DFT results

Bi$_{2}$SiTh$_{3}$ (P-3m1); PBEsol; volume: 31 Å³/atom
β-trisilicon tetranitride (P6$_{3}$/m); the RPA on formation and cohesion (on r²SCAN's orbitals); formation energy by the RPA: -1.20 eV per atom; cohesive energy by the RPA: 5.84 eV per atom [measured: formation enthalpy = -828 kJ/mol (powder, 298.15 K, fluorine combustion calorimetry); Si3N4 (α, P31c): cohesive energy = 3993.2 kJ/mol]
B$_{2}$Li$_{2}$Se$_{5}$ (Cmcm); derived from G0W0 from r²SCAN; theoretical least direct gap by G0W0, before the exciton: 3.48 eV
V5Cr (P-3m1), double counting: fixed, bands: pbesol, kelvin: 600; PBEsol+DMFT at 600 K with a fixed double counting, paramagnetic; paramagnet's gap by DMFT: 0.0 eV; mass enhancement by DMFT: 1.30; electronic heat capacity coefficient γ by DMFT, per formula unit: 28.3 mJ/(mol K²); paramagnet's largest lasting local moment along one axis by DMFT: 0.33 μB; largest instantaneous local moment along one axis by DMFT: 2.04 μB
NbSe$_{4}$Zr (P2/m); r²SCAN+rVV10; density: 5.86 g/cm³; energy above competing phases: 59 meV/atom; cohesive energy: 5.16 eV/atom; states at Fermi level: 0.41 per eV per atom
Al$_{3}$Sb$_{3}$Ti$_{10}$(100) (Fmm2); r2SCAN; surface energy: 1.7 J/m2
ThPtP (P-6m2); r2SCAN; shear modulus: 72 GPa; Young's modulus: 186 GPa
Co3Ni (Pm-3m); r2SCAN; formation energy: 0.0 eV/atom
Al$_{2}$Ba$_{3}$N$_{4}$ (Pnna); r2SCAN; magnetic moment: 0.0 μB/atom
AlAu$_{2}$Zr (Pmmn); r2SCAN; density: 11.78 g/cm³; energy above competing phases: 40 meV/atom; cohesive energy: 4.61 eV/atom; states at Fermi level: 0.28 per eV per atom
Cd5TeSe4 (P3m1); r2SCAN; density: 5.55 g/cm³; energy above competing phases: 12 meV/atom; cohesive energy: 2.49 eV/atom
Al1 Cl4 Sb2 Se2 (P$\bar{1}$, triclinic); HSE06; theoretical band gap: 1.7 eV
AsNiO$_{3}$ (P1); HSE06; largest atomic moment: 1.72 μB; magnetisation: 0.00 T; lead of parallel spins over the best other order: -6 meV per magnetic atom
LiN$_{2}$V (Pna2$_{1}$); r2SCAN; shear modulus: 51 GPa; Young's modulus: 128 GPa
Fe$_{2}$O$_{5}$Sr$_{2}$ (Fmmm); r²SCAN+U; bulk modulus: 122 GPa
Ruddlesden-Popper Mo$_{2}$O$_{7}$Sr$_{3}$(001); r2SCAN; surface energy: 0.8 J/m2